Simulation summary

NiPS3 [C2/m] by PBEsol → μ_spin(Ni) 1.00 Bohr magnetons [lab value: ordered moment 1.05 μB (monoclinic layered honeycomb, for Ni, quoted from earlier experiment)]
Ni3(BO3)2 [Pnnm] by HSE06 → μ_spin(Ni) 1.73 Bohr magnetons
Ni31Si12 [P321] by B3LYP → μ_spin(Ni) 0.00 Bohr magnetons
PrNi5 [P6/mmm] by revPBE+D3 (remark: 4f moments left out) → μ_spin(Ni) 0.37 Bohr magnetons
Mo3Ni2O8 [P63mc] by revPBE → μ_spin(Ni) 1.50 Bohr magnetons [lab value: ordered moment 1.47 μB (hexagonal, polar honeycomb M2Mo3O8 type, single crystal, for Ni, 2 K, single-crystal neutron diffraction)]
inverse spinel Fe2NiO4 [Imma] by optB88-vdW → μ_spin(Ni) 1.36 Bohr magnetons, μ_spin(Fe) 3.50 Bohr magnetons [lab value: Fe2NiO4 (inverse spinel, Fd-3m): ordered moment 2.22 μB (for Ni, neutron diffraction), ordered moment 4.86 μB (for Fe, tetrahedral A site, neutron diffraction)]
infinite-layer NiLaO2 by r2SCAN → μ_spin(Ni) 0.98 Bohr magnetons
GaMnNi2 [Fm-3m] by rVV10 → μ_spin(Ni) 0.38 Bohr magnetons, μ_spin(Mn) 3.25 Bohr magnetons [lab value: ordered moment 0.24 μB (L2_1, for Ni, extrapolated to 0 K, polarised neutron scattering), ordered moment 2.74 μB (L2_1, for Mn, extrapolated to 0 K, polarised neutron scattering)]
TaNi3 [P21/m] by PBE → μ_spin(Ni) 0.00 Bohr magnetons
LiNiPO4 [Pnma] by PBE+D3 (remark: D3 may have made this false) → μ_spin(Ni) 1.55 Bohr magnetons [lab value: ordered moment 2.2 μB (olivine, for Ni)]
dwornikite (NiSO4·H2O) by vdW-DF3-opt2 → μ_spin(Ni) 1.58 Bohr magnetons
trirutile Ta2NiO6 by BEEF-vdW → μ_spin(Ni) 1.58 Bohr magnetons [lab value: ordered moment 1.6 μB (for Ni, 1.5 K, neutron powder diffraction)]
NiSO4 [Cmcm] by B3LYP → μ_spin(Ni) 1.72 Bohr magnetons [lab value: ordered moment 2.1 μB (orthorhombic, for Ni, 4.2 K)]
cubic antiperovskite Ni3MgC by vdW-DF2 → μ_spin(Ni) 0.00 Bohr magnetons
InTiNi2 [Fm-3m] by r2SCAN+rVV10 → μ_spin(Ni) 0.00 Bohr magnetons, μ_spin(Ti) 0.00 Bohr magnetons
CaCu5-type Ni5La by vdW-DF3-opt2 → μ_spin(Ni) 0.34 Bohr magnetons
CdCl2-type NiI2 by r2SCANh → μ_spin(Ni) 1.51 Bohr magnetons [lab value: ordered moment 1.6 μB (for Ni, at 4.2 K)]
L21 GaVNi2 by BEEF-vdW → μ_spin(Ni) 0.00 Bohr magnetons, μ_spin(V) 0.00 Bohr magnetons
gaspéite (NiCO3) by r2SCAN+U → μ_spin(Ni) 1.72 Bohr magnetons [lab value: ordered moment 1.9 μB (for Ni, at 4.5 K, by neutron diffraction, on a powder)]
NiNb2O6 [Pbcn] by rev-vdW-DF2 → μ_spin(Ni) 1.51 Bohr magnetons
L21 AlZrNi2 by revTPSS → μ_spin(Ni) 0.00 Bohr magnetons
O'3-NiNaO2 [C2/m] by revPBE → μ_spin(Ni) 0.71 Bohr magnetons [lab value: ordered moment 1 μB (monoclinic Jahn-Teller distorted layered structure, powder, for Ni, neutron diffraction)]